ordered Ga0.4Al0.6As0.6Sb0.4 (space group Imm2, #44) | PBEsol | mean electron mass 0.08 electron masses
Ag1 I2 Rb1 (space group I-4m2, #119) | TM | mean electron mass 0.27 electron masses
ordered InBiS0.5Se0.5Te2 (space group Cm, #8) | OFR2 | mean electron mass 0.22 electron masses
TeBiCl (space group Cmc21) | rVV10 | mean electron mass 0.20 electron masses [measured: TeBiCl (P63mc): electron mass = 0.2 m_e (doped, in the basal plane, Shubnikov-de Haas oscillations)]
Zn2Cd3STe4 (space group Cm) | r²SCAN | mean electron mass 0.11 electron masses
Ba2PI (space group R-3m) | vdW-DF3-opt2 | mean electron mass 0.47 electron masses
YGaO3 (space group R-3c) | SCAN+rVV10 | mean electron mass 0.52 electron masses
ordered As2Te0.5S2.5 (space group Cm, #8) | vdW-DF-C09 | mean electron mass 0.28 electron masses
ordered ZnP0.5Sb0.25As1.25 (space group Cm, #8) | r²SCAN (remark: doubtful: the gap is so narrow that the bands may be inverted) | mean electron mass 0.32 electron masses
F8 Ge2 Sn1 (space group C2/m, #12), two-dimensional crystal, 1 layer | HSE06 | mean electron mass 0.66 electron masses
ordered SrPb2O2Br0.5Cl1.5 (space group P1, #1) | r2SCAN+rVV10 | mean electron mass 0.55 electron masses
S1 Se5 Sn3 (space group P31m, #157) | LDA | mean electron mass 0.25 electron masses
BSe (space group P-3m1), sheet, 3 layers | HSE06+D3 | mean electron mass 0.33 electron masses
ordered Ga0.4Al0.6P0.2As0.8 (space group R3m, #160) | LDA | mean electron mass 0.10 electron masses
ordered Mg0.6Hg0.4Se (space group I-4m2, #119) | PBEsol | mean electron mass 0.09 electron masses
Cs1 H3 Na2 (space group Immm, #71) | TPSS | mean electron mass 0.52 electron masses
Mg1 Mn2 O8 (space group P-3m1, #164) | HSE06+D3 (remark: doubtful: it relaxed to a cell whose proportions differ from the given one's by over 8%) | mean electron mass 3.82 electron masses
Pd3Zn2O8 (space group C2/m) | r2SCAN+rVV10 (remark: doubtful) | mean electron mass 1.09 electron masses
GaVO4 (space group Cmcm) | HSE03 | mean electron mass 2.85 electron masses
half-Heusler TaCoSn | TASK | mean electron mass 1.15 electron masses
ordered Sn2.5Si0.5N4 (space group Pm, #6) | MS2 | mean electron mass 0.16 electron masses
La3NOS2 (space group C2/m) | vdW-DF | mean electron mass 1.08 electron masses
La4 O10 Pb1 Sn1 (space group P2/m, #10) | PBEsol | mean electron mass 0.39 electron masses
Hf1 Mn2 O8 W1 (space group Cmmm, #65) | HSEsol (remark: not the ground state) | mean electron mass 0.91 electron masses
Ag2 Ge1 S4 Sr1 (space group Pmn2_1, #31) | r2SCAN+rVV10 (remark: doubtful: it relaxed to a cell whose proportions differ from the given one's by over 8%) | mean electron mass 0.22 electron masses
SnGeSTe (space group Pm), sheet, 1 layer | r²SCAN | mean electron mass 0.20 electron masses
Al8 As12 Ga3 In1 (space group Cm, #8) | SCAN (remark: doubtful) | mean electron mass 0.33 electron masses
rhodium(III) bromide (space group C2/m, #12) | r2SCAN+D3(BJ) | mean electron mass 1.08 electron masses
germanium diiodide (space group P6_3mc, #186) | GLLB-SC | mean electron mass 0.32 electron masses
S10 Sn4 Zr1 (space group C2/m, #12), two-dimensional crystal, 1 layer | r2SCAN+D3(BJ) | mean electron mass 0.89 electron masses
Ba1 Bi1 H1 Mg1 (space group P3m1, #156) | MS-PBEl | mean electron mass 0.23 electron masses
F8 Mg1 Sb2 (space group C2/m, #12), two-dimensional crystal, 2 layers | r2SCAN+D3(BJ) | mean electron mass 1.90 electron masses